{"formula": "magnesium sulphide (MgS)", "sg": "#216", "xc": "PBE", "bulk modulus [GPa]": 56, "experimental value": "MgS (Fm-3m): bulk modulus 78.9 GPa (powder, high-pressure equation of state)"}
{"formula": "Y3InO", "sg": "#221", "xc": "r2SCAN+rVV10", "bulk modulus [GPa]": 89}
{"formula": "wurtzite gallium(III) arsenide", "sg": "#186", "xc": "PBE", "bulk modulus [GPa]": 60, "experimental value": "GaAs (F-43m): bulk modulus 74.8 GPa (single crystal, 300 K, from single-crystal elastic constants)"}
{"formula": "tetragonal GeS2", "sg": "I-42d", "xc": "vdW-DF-cx", "bulk modulus [GPa]": 26, "experimental value": "GeS2 (amorphous): bulk modulus 13.5 GPa"}
{"formula": "ordered RuGe0.25Si0.75", "sg": "#146", "xc": "PET-OMAD-S+D3(BJ) (machine-learned potential)", "bulk modulus [GPa]": 213}
{"formula": "ordered Sn0.25Si0.25Ge0.5", "sg": "#115", "xc": "r2SCAN", "remark": "doubtful: differences from other cells or methods may come from unequal k-meshes, smearings or other settings", "bulk modulus [GPa]": 68}
{"formula": "Ta3Mo3ZnGe", "sg": "#146", "xc": "PET-OMAD-S (machine-learned potential)", "bulk modulus [GPa]": 204}
{"formula": "Sc2Pd2Pb", "sg": "P4/mbm", "xc": "PBEsol", "bulk modulus [GPa]": 103}
{"formula": "indium monobromide (InBr)", "sg": "#221", "xc": "PET-MAD-S 1.6 (machine-learned potential)", "bulk modulus [GPa]": 23}
{"formula": "ZrNiGe", "sg": "#216", "case": "constrained to the TiNiGe lattice", "xc": "MACE-MPA-0 (machine-learned potential)", "bulk modulus [GPa]": 255}
{"formula": "FeSi-type osmium monosilicide", "xc": "MACE-MPA-0 (machine-learned potential)", "bulk modulus [GPa]": 119}
{"formula": "SrMgCuP2", "sg": "#156", "xc": "MACE-MPA-0 (machine-learned potential)", "bulk modulus [GPa]": 54}
{"formula": "ordered Hg0.5Zn0.5Se", "sg": "#186", "xc": "PET-OMat-S (machine-learned potential)", "bulk modulus [GPa]": 47}
{"formula": "NbTaRuCo5", "sg": "Pmm2", "xc": "MACE-MPA-0 (machine-learned potential)", "bulk modulus [GPa]": 241}
{"formula": "Zn6SeS2Te3", "sg": "P31m", "xc": "Stillinger-Weber (force field)", "bulk modulus [GPa]": 89}
{"formula": "delta-hafnium mononitride", "xc": "optB88-vdW", "bulk modulus [GPa]": 276, "experimental value": "bulk modulus 260 GPa"}